Simulation summary

| Formula | Space group | System | experimental value | Method | Remark | Result |
|---|---|---|---|---|---|---|
| GeO2 | C2221 | under biaxial strain of -1% in the (001) plane | - | GGA-PBEsol | - | electron effective mass 0.48 mₑ |
| Ba2TiNbO6 | P-3m1 | - | - | LDA | doubtful | DOS at EF 0.080 states/eV per atom |
| Ga2AsP | Cm | - | - | GGA-PBEsol | - | orientationally averaged effective hole mass (harmonic average) 0.178 mₑ |
| β-HgS | F-43m | - | - | PET-OMat-S (machine-learned potential) | doubtful: it includes the strain energy of another functional's geometry | energy difference ΔE with respect to the P3221 phase -4.09 meV atom⁻¹ |
| Ga12CoHo4 | Im-3m | - | - | GGA-PBE | - | average volume per atom 18 Å3/atom |
| SnHf2GeO8 | Cm | - | - | SevenNet-0 (machine-learned potential) | - | wavenumber of the lowest-lying optical phonon at the Brillouin zone centre (negative if imaginary) -41.08 1/cm |
| ZrSiO | P4/nmm | - | - | PET-MAD-S 1.6 (machine-learned potential) | - | average volume per atom 13 Å3/atom |
| CuSe | F-43m | - | CuSe (P63/mmc): volume 19.31 Å³/atom (diffraction) | PET-OMat-S (machine-learned potential) | - | average volume per atom 21 Å3/atom |
| Si7C3Ge4 | R3m | under biaxial strain of -1% in the (0001) plane | - | LDA | - | density of states within about 0.4 eV of the Fermi energy 0.148 states/eV per atom |
| AlGa2AuP4 | Pm | - | - | PET-OMat-S (machine-learned potential) | - | wavenumber of the lowest-lying optical phonon at the Brillouin zone centre (negative if imaginary) 61.21 1/cm |
| Ge2Bi3SbTe8 | - | two-dimensional structure | - | GGA-PBEsol | - | E_vac − E_CBM 4.2 eV |
| ZnPb2I6 | P3m1 | - | - | rev-vdW-DF2 | - | D_calc 5.935 g/cm^3; mean nearest-neighbour distance 3.128 Å; a-axis length 4.344 Å; lattice parameter c 21.25 Å; average nearest-neighbor distance at the 6-coordinate Zn site 2.944 Å |